[DFT-r2SCAN] Pd12Sn3Bi (P4/mmm), neutral bismuth-on-tin antisite (Bi_{Sn}) (site 1 of 2), 32-atom cell, chemical potentials of the pure elements: formation energy E_f = 1.22 eV
[HSE12s+SOC] Sc3RhAu2 (101) (P4/mmm), slab thickness = 9.4 Å (remark: doubtful): N(E) within ~0.2 eV of E_F = 0.566 states/eV per atom
[DFT-PBEsol] Sr2IrAuIn4 (010) (Amm2), slab thickness = 11.2 Å: vacuum work function = 3.58 eV
[r2SCAN+D3(BJ)] GaAl6P4As3 (Imm2), germanium replacing phosphorus (Ge_{P}) (site 2 of 2), substitution level 1/8 (remark: doubtful): net magnetic moment of the simulation cell (spin only) = 0.226 μB, largest single-site spin moment (m_max) = 0.043 μB
[MS-PBEl] Ba3Ag4Sn2 (110) (C2/m), slab thickness = 8.9 Å (remark: doubtful: it includes the strain energy of another functional's geometry): surface energy = 0.67 J m-2
[r2SCAN+D3(BJ)] ordered V3Sn0.5Ge0.5 (Pm-3), zinc replacing germanium (Zn_{Ge}), substitution level 1/4: N(E) within ~0.4 eV of E_F = 1.240 states/eV per atom
[r2SCAN+rVV10] potassium chromite (KCrO2) (P6_3/mmc), (11-20) surface plane, slab thickness = 7.6 Å (remark: not the ground state): magnetization M = 0.75 μB per atom
[r2SCAN+SOC] NbPt8 (001) (I4/mmm), slab thickness = 7.8 Å (remark: doubtful: it includes the strain energy of another functional's geometry): surface energy = 2.32 J m-2
[DFT-HSE06] BaSrW2O8 (I-4m2), neutral oxygen monovacancy (V_{O}) (site 2 of 2), 36-atom cell, chemical potentials of the pure elements: formation energy E_f = 5.00 eV
[r2SCAN+rVV10] Ir2CoNiAl4 (P4/mmm), gold replacing nickel (Au_{Ni}), substitution level 1/4: N(E) within ~0.4 eV of E_F = 0.298 states/eV per atom, spin polarisation of the electronic states near the Fermi level = 21.44 %, net magnetic moment of the simulation cell (spin only) = 3.531 μB, largest single-site spin moment (m_max) = 1.141 μB
[DFT-r2SCAN] RhNi3Si2 (Pmc21), (010) surface, 20.7 Å film: vacuum work function = 4.64 eV
[DD-RSH-CAM] rhombohedral LaGaO3 (R-3c), Al substituting for Ga, 1 in 8: calculated maximum bandgap in the neighbourhood of the Fermi energy = 6.968 eV, calculated gap between the highest occupied and lowest unoccupied levels = 6.968 eV [experiment: undoped LaGaO3 (Pnma): band gap = 4.4 eV]
[WC] TaW2SnS8, chlorine replacing sulfur (Cl_{S}) (next to 3 W) in a sheet, substitution level 1/32 (remark: doubtful: it includes the strain energy of another functional's geometry): energy of substitution = 0.16 eV
[HISS] LiBeN (001) (P2_1/c), slab thickness = 4.7 Å: ionization potential (IP) = 5.95 eV
[PET-OMAD-S (machine-learned potential)] VMo4Ir5 (P4/mmm): frequency of the lowest Γ-point optical mode (negative values denote imaginary frequencies) = 54.00 1/cm
[DFT-r2SCAN] La2Ag3InAl4 (P-4m2), gold replacing silver (Au_{Ag}) (5-fold site), substitution level 1/12: energy of substitution = -1.27 eV
[DFT-r2SCAN] SrCaNb2O6 (I-42m): N(E) within ~0.2 eV of E_F = 0.285 states/eV per atom
[HSE12s] Nb8Ir (Fmmm): N(E) within ~0.4 eV of E_F = 0.764 states/eV per atom
[DFT-HSE06] Pt4AgZn5 (P4/mmm), (110) surface, 8.0 Å film: N(E) within ~0.2 eV of E_F = 0.269 states/eV per atom
[HSE12s] La9Ga4 (001) (I4/m), slab thickness = 7.6 Å (remark: doubtful: it includes the strain energy of another functional's geometry): surface energy = 0.85 J m-2
[DFT-PBEsol] CuIn2PSe2 (100) (I-4m2), slab thickness = 8.2 Å: surface energy = 0.52 J m-2
[SevenNet-l3i5 (machine-learned potential)] Zn3Ta2O8 (C2/c): formation energy per atom = -2.20 eV per atom
[MACE-MPA-0 (machine-learned potential)] Hf4InGaN2 (P-6m2), O substituting for N, 1 in 8: energy of substitution = -1.13 eV
[r2SCAN+SOC] CaPtPdGa2 (P4/nmm): formation energy per atom = -0.87 eV per atom